Computed values

| Crystal | Space group | Case | Functional | Calculated smallest valence-to-conduction band gap at the same k-point [eV] | measured |
|---|---|---|---|---|---|
| scheelite-type calcium molybdate | - | - | hybrid DFT (HSE06) | 5.066 | band gap = 3.87 eV (powder, optical band gap) |
| low-temperature orthorhombic NaCN | Pmmn | (001) surface, 9.7 Å film | HISS | 6.998 | - |
| PtSSe | P-3m1, No. 164 | 2D form, 1-layer-thick film | rev-vdW-DF2 | 1.613 | - |
| GaInP2 | Pmc2_1, No. 26 | (1 1 0) face, d_slab = 10.3 Å | HSE12s | 2.083 | bulk GaInP2 (alloy, F-43m): band gap = 1.9 eV (295 K) |
| SbAsTe3 | Pnma | sheet, 3 layers | TASK | 1.001 | - |
| BiInS3 | Pnma, No. 62 | - | GW (G₀W₀@r²SCAN) | 2.571 | BiInS3 (Pnma): band gap = 1.3 eV (film, 500 nm, optical absorption) |
| Hg5SeTe4 | Cm, No. 8 | (0 1 0) face, d_slab = 4.6 Å | PBEsol+D3 | 1.595 | - |
| GeSi5 | Pmn2_1, No. 31 | (0 1 0) face, H-terminated 11.6 Å slab | MS0 | 1.621 | - |
| lithium gallate (LiGaO2) | I-42d, No. 122 | - | hybrid DFT (HSE06) | 5.075 | LiGaO2 (orthorhombic, Pna21): band gap = 5.6 eV |
| LiSnBr3 | P21/m | (010) surface, 4.3 Å film | MS2 | 3.636 | - |
| arsenopyrite-type AsFeSe | - | - | DFT-PBEsol | 0.653 | band gap = 0.6 eV (arsenopyrite type, ceramic, thermal gap, from data at 600-900 K, resistivity versus temperature) |
| GeHgSe | P3m1, No. 156 | (11-20) face, d_slab = 3.9 Å | hybrid DFT (HSE06) | 1.758 | - |
| Cd2ZnSe3 | P3m1 | (11-20) surface, 8.4 Å film | DFT (r2SCAN) | 1.936 | bulk Cd2ZnSe3 (alloy, P63mc): band gap = 1.99 eV (295 K, photoluminescence) |
| pyrite-type lead dioxide | - | (1 1 0) face, d_slab = 7.6 Å | HSE12s | 1.036 | - |
| barium copper sulfur fluoride (BaCuSF) | - | (100) surface slab, ≈8-Å-thick layer | N12-SX | 2.684 | - |
| platinum disulfide (PtS2) | R-3m, No. 166 | - | GW (G₀W₀@r²SCAN) | 1.910 | - |